DFT results

As measured, ZrBaO3 (cubic perovskite, Pm-3m) at ambient pressure has a smallest direct gap of 4.86 eV (UV-visible transmittance). PBEsol gives cubic ZrBaO₃ (Pm-3m, No. 221) (at 8 GPa, starting from the Amm2 structure) a calculated direct band gap of 3.357 eV.

rSCAN gives In₃ScN₄ (P3m1, No. 156) ((0001) biaxial strain, ε = -0.8%) a calculated direct band gap of 0.950 eV.

rev-vdW-DF2 gives ScGe₂SbTe₅ (P3m1, No. 156) a calculated direct band gap of 0.421 eV.

In experiments on unstrained MgSiP2 (chalcopyrite, I-42d), the band gap is 2.34 eV (UV-vis-NIR transmittance). SCAN predicts that chalcopyrite MgSiP₂ (I-42d, No. 122) (uniaxially strained by +1.6% along [001], zero transverse strain) has a calculated direct band gap of 1.725 eV.

As measured, ZnSe (F-43m) has a band gap of 2.7 eV (p-type). LDA (VWN) gives sphalerite ZnSe ((001) biaxial strain, ε = +3.6%) a calculated direct band gap of 0.809 eV.

In experiments on Cu2CsCl3 (Cmcm), the optical gap is 4.33 eV (film, 90 K, optical absorption). r2SCAN gives Cu₂CsCl₃ (Cmcm, No. 63) ((001) biaxial strain, ε = +3%) a calculated direct band gap of 2.303 eV.

HSE06@PBE predicts that Sn₂ZnMgO₆ (Pm, No. 6) (+0.5% uniaxial deformation along [010]) has a calculated direct band gap of 2.091 eV.

r2SCAN predicts that SnHgS2 (P-6m2) has a calculated direct band gap of 0.417 eV.

PBEsol gives a sheet of Mo₂W₂S₇Se (ε_biax = +2% in plane) a calculated direct band gap of 1.464 eV.

HSE06@PBE predicts that BiCdBaF (P4/nmm, No. 129) has a calculated direct band gap of 0.721 eV.

GFN1-xTB (tight binding) predicts that SiGe (Cm) (+3% biaxial strain in the (001) plane) (remark: doubtful: the gap is so narrow that the bands may be crossed or inverted) has a calculated direct band gap of 0.364 eV.

PBE0@PBE predicts that cubic AlCs₃F₆ (Fm-3m, No. 225) (-0.5% uniaxial deformation along [110]) has a calculated direct band gap of 9.607 eV.

In experiments on NaBr (Fm-3m), the band gap is 7.1 eV. PBE predicts that rock salt NaBr has a calculated direct band gap of 4.126 eV.

HSE06@PBE predicts that a sheet of ZrHfO₃Te has a calculated direct band gap of 1.817 eV.

PBEsol gives AuAgS (Cmcm, No. 63) ((001) biaxial strain, ε = -0.75%) a calculated direct band gap of 0.381 eV.

PBEsol predicts that HfZrSr₂O₆ (P4mm, No. 99) (in the unit cell of Sr₂ZrTiO₆) has a calculated direct band gap of 3.812 eV.

HSE06@PBE gives La₈N₄S₃Se₃ (Pm, No. 6) ((001) biaxial strain, ε = -0.75%) a calculated direct band gap of 2.413 eV.

PBE gives AlScO₃ (C2/m, No. 12) (-2% uniaxial deformation along [010]) a calculated direct band gap of 3.932 eV.

WC predicts that TiZrSr₂O₆ (P4/mmm, No. 123) has a calculated direct band gap of 2.105 eV.

Measurements on unstrained ZnO (wurtzite, P63mc) find a band gap of 3.2 eV. GW (G₀W₀@PBEsol) gives wurtzite ZnO (P63mc) (-1.2% uniaxial strain along [0001]) a calculated direct band gap of 1.921 eV.

HSE06@PBE predicts that Zn₃CS (R32, No. 155) has a calculated direct band gap of 2.322 eV.

HSE06@PBE gives ZrSrN₂ (R-3m, No. 166) ((0001) biaxial strain, ε = -1.6%) a calculated direct band gap of 1.757 eV.

r2SCAN predicts that SnSiO₄ (Pc, No. 7) (+2% uniaxial deformation along [010]) has a calculated direct band gap of 3.946 eV.

GW (G₀W₀@PBE) gives Al₃P₂As (I-4m2, No. 119) a calculated direct band gap of 2.585 eV.

HSE06@PBE predicts that HfZn₂SiO₆ (R3, No. 146) (at a pressure of 4 GPa) has a calculated direct band gap of 5.521 eV.

GW (G₀W₀@PBE) predicts that Ga₂SeS (P6₃mc, No. 186) ((0001) biaxial strain, ε = -1.5%) has a calculated direct band gap of 2.674 eV.

HSE06@PBE gives HgCd₂S₂Se (P3m1, No. 156) (at a pressure of 1 GPa) a calculated direct band gap of 0.978 eV.

LDA gives MgCa₃LiB₃N₆ (R-3m, No. 166) ((0001) biaxial strain, ε = +1.2%) a calculated direct band gap of 2.529 eV.

Experiment gives unstrained SnSe (orthorhombic, Pnma) a smallest direct gap of 1.2 eV (300 K). LDA gives orthorhombic SnSe (Pnma, No. 62) ((100) in-plane biaxial strain of +2.4%, no out-of-plane cell relaxation) a calculated direct band gap of 0.754 eV.

revTPSS predicts that RbCsH₂ (R-3m, No. 166) has a calculated direct band gap of 2.974 eV.

HSE06@PBE gives Al₂Ga₃BN₆ (Cm, No. 8) a calculated direct band gap of 4.363 eV.

Experimentally, unstrained Ag2S (P21/c) has a band gap of 1.0 eV (300 K). PBE0 gives Ag₂S (Cmcm, No. 63) ((100) in-plane biaxial strain of +2.4%, no out-of-plane cell relaxation) a calculated direct band gap of 2.527 eV.